DFT results

compound  symmetry  theory  mean atomic volume [Å3/atom]  expt.
fluorite-type PtSn2  Fm-3m  PBEsol  22.4  volume = 22.25 Å³/atom (diffraction)